Simulation summary

NaBrF2 (P63/mmc, No. 194) / r2SCAN / r2SCAN band gap before spin-orbit correction 1.97 eV
La2Ni3Ge (P-6m2) / r2SCAN / modulus of rigidity (G) 29.5 GPa / Young modulus 80.0 GPa / Poisson's ratio 0.35 / volumetric mass density 7.24 g/cc / bulk modulus B 90.4 GPa / Ranganathan–Ostoja-Starzewski anisotropy index 0.20
Cs2LiSbBr6 (Fm-3m, No. 225) / r²SCAN+rVV10 / energy spacing of the two uppermost valence bands 0.70 eV
TaFeSi (Pnma) / r2SCAN / cell volume per atom 13.6 Å³/atom
FeAlCrO4 (C2/c, No. 15) / HSE06 / calculated minimum direct band gap 2.93 eV
Mg3CrTa3N8 (R-3m) / r2SCAN / highest spin moment in any atom-centred sphere 2.31 μ_B
Rb2SnTe2S (P-1, No. 2) / r²SCAN+rVV10 / conduction-band density-of-states effective mass 0.68 m_e / N_C (300 K) 1.4e+19 per cm³ / energy separation between the two lowest conduction bands 0.23 eV / hole mass 2.1 m_e / valence band DOS mass 3.0 m_e / effective valence band density of states (300 K) 1.3e+20 per cm³
YScGa (P-62m) / r2SCAN / intraband plasma frequency 2.17 eV / rms band velocity at the Fermi level 2.88 ×10⁵ m/s / interconnect figure of merit ρλ 32.5 ×10⁻¹⁶ Ω m² / smallest intraband plasma frequency 1.76 eV / maximum plasma frequency 2.81 eV / best-axis ρλ 18.6 ×10⁻¹⁶ Ω m²
ZrCrP (P4/nmm, No. 129) / r2SCAN / average spin moment per Cr atom including induced moments 2.54 μ_B
La4MgGa (Pm) / r2SCAN / elastic tensor component C11 45.6 GPa / elastic tensor component C12 27.0 GPa / elastic tensor component C13 24.5 GPa / elastic tensor component C22 62.7 GPa / elastic tensor component C23 25.2 GPa / elastic tensor component C33 59.8 GPa
Nb6Ru5Ir (Cm, No. 8) / r2SCAN / enthalpy of formation -0.36 eV/atom
AgAu3Zn4 (R-3m, No. 166) / r2SCAN / interband ε_2 at 0.5 eV 86 / interband ε_2 at 0.75 eV 30 / interband ε_2 at 1 eV 12 / interband ε_2 at 1.25 eV 6.1 / interband ε_2 at 1.5 eV 4.1 / interband ε_2 at 2 eV 8.4
Ag3Ga2Al4 (P-1, No. 2) / r2SCAN / enthalpy of formation 0.05 eV/atom
C4H4ClCuN2S (P-1, No. 2) / r²SCAN+rVV10 / electron occupation of the 3d subshell per copper atom 9.7 / band center ε_3d − E_VBM of occupied Cu states -1.15 eV / electron occupation of the 2p subshell per carbon atom 2.3 / band center ε_2p − E_VBM of occupied C states -6.62 eV / electron occupation of the 2p subshell per nitrogen atom 3.1 / band center ε_2p − E_VBM of occupied N states -6.58 eV
MnCo2Sn3 (Cmmm, No. 65) / r2SCAN / unsigned quadrupole coupling constant (QCC) of Co 27.8 MHz / highest Co NQR frequency 5.57 MHz
C11H11CdNO5 (P-1, No. 2) / r²SCAN+rVV10 / electron effective mass m_e* along the c direction 12 m_e
Nb3Ru4Al (P4/mmm, No. 123) / r2SCAN / (ρλ)_max (worst transport axis) 44.0 ×10⁻¹⁶ Ω m² / spin polarization of the current -4 %
C12H4B2Br2Cl4 (C2/c, No. 15) / r²SCAN+rVV10 / electron occupation of the 3p subshell per chlorine atom 5.1 / band center ε_3p − E_VBM of occupied Cl states -3.01 eV
C4H12Cl2PdS2 (P21/c, No. 14) / r²SCAN+rVV10 / EFG V_zz (S) -17.0 ×10²¹ V/m² / η_Q(S) 0.66 / unsigned quadrupole coupling constant (QCC) of S 28.5 MHz / highest S NQR frequency 15.2 MHz / EFG V_zz (Cl) 19.0 ×10²¹ V/m² / η_Q(Cl) 0.14
V2AuGa (P4/nmm, No. 129) / r2SCAN / average interband contribution to Im(ε) in the 800–2500 nm range 24
BaNiRu2O8 (C2/m, No. 12) / r²SCAN+U / electron effective mass along b 2.1 m_e / effective mass of electrons along the crystallographic a axis 3.6 m_e
Fe5GaAl2 (I4/mmm, No. 139) / r2SCAN / average Bader volume per Fe atom 14.1 Å^3 / average Bader volume per Ga atom 13.5 Å^3 / average Bader volume per Al atom 8.1 Å^3
Ba6AsPo2I3 (C2/m, No. 12) / r²SCAN+rVV10 / EFG V_zz (As) 1.86 ×10²¹ V/m² / η_Q(As) 0.20 / unsigned quadrupole coupling constant (QCC) of As 14.0 MHz / highest As NQR frequency 7.03 MHz / EFG V_zz (Po) 6.00 ×10²¹ V/m² / η_Q(Po) 0.04
C20H14O2 (P-1, No. 2) / r²SCAN+rVV10 / cell volume per atom 9.2 Å³/atom; vs experiment: volume 9.61 Å³/atom (150 K, diffraction)
NaCuAsO4 (P21/c, No. 14) / r2SCAN / conduction-band density-of-states effective mass 9.9 m_e / N_C (300 K) 7.8e+20 per cm³ / splitting between the lowest CB and the next like-spin CB 0.00 eV / hole mass 38 m_e / valence band DOS mass 20 m_e / effective valence band density of states (300 K) 2.3e+21 per cm³
TaNi4Rh (F-43m, No. 216) / r2SCAN / elastic tensor component C11 419 GPa / elastic tensor component C12 171 GPa / elastic tensor component C44 133 GPa
zinc selenite (ZnSeO3) (Pbca, No. 61) / r2SCAN / average Bader volume per Zn atom 10.2 Å^3 / average Bader volume per Se atom 15.0 Å^3 / average Bader volume per O atom 14.1 Å^3
CuIn2 (C2/c, No. 15) / r2SCAN / bandwidth of hyperbolic dispersion 0.00 eV / average interband contribution to Im(ε) in the 800–2500 nm range 31
La2Pd4In5 (Fmmm, No. 69) / r2SCAN / interband ε_2 at 0.5 eV 61 / interband ε_2 at 0.75 eV 57 / interband ε_2 at 1 eV 39 / interband ε_2 at 1.25 eV 24 / interband ε_2 at 1.5 eV 18 / interband ε_2 at 2 eV 14
Sc6BiAs2P3 (C2/m, No. 12) / r2SCAN / intraband plasma frequency 2.45 eV / rms band velocity at the Fermi level 5.77 ×10⁵ m/s / interconnect figure of merit ρλ 48.9 ×10⁻¹⁶ Ω m² / smallest intraband plasma frequency 2.31 eV / maximum plasma frequency 2.63 eV / best-axis ρλ 44.0 ×10⁻¹⁶ Ω m²
CaAuF6 (P-1, No. 2) / r2SCAN / enthalpy of formation -2.23 eV/atom
Cs2ZrI5Br (I4mm, No. 107) / r²SCAN+rVV10 / EFG V_zz (Cs) 1.04 ×10²¹ V/m² / η_Q(Cs) 0.16 / unsigned quadrupole coupling constant (QCC) of Cs 0.086 MHz / highest Cs NQR frequency 0.018 MHz / EFG V_zz (Zr) -2.41 ×10²¹ V/m² / η_Q(Zr) 0.00